Calculated properties

We ran MACE-MPA-0 (machine-learned potential) on Ti4ZrC4 (I4/m) and found that its V/N is 11.9 A^3/atom.
When InAl3P3As (Pmm2) (+1.5% biaxial strain in the (001) plane) is calculated with r2SCAN, the V/N is 22.6 A^3/atom.
When K2Mg2Si2O7 (P-31m) is calculated with HSE06, the V/N is 11.4 A^3/atom.
When ordered SbSe0.5S1.5 (Cm) is calculated with HSE06+D3(BJ), the V/N is 23.9 A^3/atom.
When Cs4K2Rb2Se3S (Fmm2) is calculated with PET-MAD-S 1.6+D3(BJ) (machine-learned potential), the V/N is 43.5 A^3/atom.
When InGa4PAs4 (R3m) (-0.75% biaxial strain in the (0001) plane) is calculated with r2SCAN, the V/N is 23.1 A^3/atom.
When Be2SnSiAs4 (I-4) (+0.8% biaxial strain in the (110) plane) is calculated with r2SCAN+rVV10, the V/N is 20.6 A^3/atom.
When unstrained SeO2 (P42/mbc) is measured, the volume is 14.75 Å³/atom (286 K, diffraction). When SeO2 (P4_2/mbc) (-2% biaxial strain in the (001) plane) is calculated with r2SCAN+D3(BJ), the V/N is 14.1 A^3/atom.
We ran PET-OMat-S (machine-learned potential) on ScAgZnSn (Pmmm) and found that its V/N is 19.6 A^3/atom.
We ran PBEsol on SrAu2Sn2 (I4/mmm) and found that its V/N is 24.8 A^3/atom.
We ran PBEsol on AlO (I4/mmm) and found that its V/N is 12.8 A^3/atom.
We ran r2SCAN on BaSrMnWO6 (F-43m) and found that its V/N is 13.4 A^3/atom.